Computed values

According to DFT (r2SCAN), tetragonal Co2NiPd11Sb2 (I4/mmm) has a volume of 15.0 Å³ per atom.

According to DFT-PBEsol, tetragonal K4AgCl5 (I4) has a volume of 28.2 Å³ per atom.

According to DFT (r2SCAN), monoclinic Nb2VCr21 (C2/m) has a volume of 11.9 Å³ per atom.

At the hybrid DFT (HSE06) level, rhombohedral KCd2Zn2As3 (R-3m) shows a volume of 24.8 Å³ per atom.

According to DFT-PBEsol, orthorhombic Ir6Rh6Ti3Al (Fmm2) has a volume of 13.9 Å³ per atom.

At the DFT (r2SCAN) level, cubic K2CoF6 (Fm-3m) shows a volume of 15.0 Å³ per atom.

At the PET-OMAD-S (machine-learned potential) level, orthorhombic CaMgAuIn (Cmc21) shows a volume of 22.9 Å³ per atom.

According to DFT (r2SCAN), monoclinic Cs2CaZn2Se2S2 (C2/m) has a volume of 28.2 Å³ per atom.

According to rVV10, rhombohedral La2SeF2Cl2 (R-3m) has a volume of 22.9 Å³ per atom.

According to MACE-MPA-0 (machine-learned potential), Sr5N2Se2 (C2/m) has a volume of 27.2 Å³ per atom.

At the DFT-PBEsol level, orthorhombic LaY2IrO7 (Cmcm) shows a volume of 13.1 Å³ per atom.

According to MACE-MPA-0 (machine-learned potential), LiAgBi2ZrO4Se2 (I-4m2) has a volume of 16.3 Å³ per atom.

At the DFT (r2SCAN) level, cubic K2SiF6 (Fm-3m) shows a volume of 14.3 Å³ per atom. In the lab, it shows a volume of 14.99 Å³/atom (diffraction).

At the hybrid DFT (HSE06) level, monoclinic Cd4Zn2S3Te3 (Cm) shows a volume of 28.0 Å³ per atom.

At the DFT (r2SCAN) level, Cs2PtHgBr6 (I4/mmm) shows a volume of 35.3 Å³ per atom.

According to PET-MAD-S 1.6 (machine-learned potential), monoclinic Pb3GeSn8S8Te2Se2 (Cm) has a volume of 28.4 Å³ per atom.

According to DFT-PBEsol, monoclinic AgMnO2 (C2/m) (remark: not the ground state) has a volume of 12.2 Å³ per atom.

At the PET-OMAD-S (machine-learned potential) level, orthorhombic Hf2TaAg (Ama2) shows a volume of 19.1 Å³ per atom.

At the PET-OMat-S (machine-learned potential) level, monoclinic Nb2CoRuAl (C2/c) shows a volume of 15.6 Å³ per atom.

At the DFT-PBEsol level, orthorhombic TaPtSi (Pnma) shows a volume of 14.9 Å³ per atom.

According to r2SCAN+SOC, tetragonal ZrTiAg (I4mm) has a volume of 19.1 Å³ per atom.

At the DFT-PBEsol level, monoclinic Cs2OsO2F4 (C2/m) shows a volume of 18.6 Å³ per atom.

At the PET-OMat-S (machine-learned potential) level, MgTiNi (P4/nmm) shows a volume of 15.9 Å³ per atom.

At the DFT-PBEsol level, MnGaIn (Amm2) shows a volume of 17.8 Å³ per atom.

At the DFT (r2SCAN) level, trigonal RbCdSbCl6 (P312) shows a volume of 32.8 Å³ per atom.

At the DFT (r2SCAN) level, cubic BaSrGe (F-43m) shows a volume of 40.5 Å³ per atom.

At the DFT-PBEsol level, Cs3K2AuBi2 (C2/m) shows a volume of 41.6 Å³ per atom.

At the PET-OMAD-S (machine-learned potential) level, rhombohedral Zr2AlN (R-3m) shows a volume of 16.1 Å³ per atom.

At the hybrid DFT (HSE06) level, orthorhombic CuAg3O4 (Fmmm) (remark: doubtful: it relaxed to a cell whose proportions differ from the given one's by over 8%) shows a volume of 14.2 Å³ per atom.

At the SevenNet-l3i5 (machine-learned potential) level, PbCuF4 (C2/m) shows a volume of 16.0 Å³ per atom.

At the DFT (r2SCAN) level, PbSnS3 (Pnma) shows a volume of 24.4 Å³ per atom.

At the PET-MAD-S 1.6 (machine-learned potential) level, cubic Ti3Ga (Pm-3m) shows a volume of 16.2 Å³ per atom. Measurements on Ti3Ga (P63/mmc) find a volume of 16.54 Å³/atom (diffraction).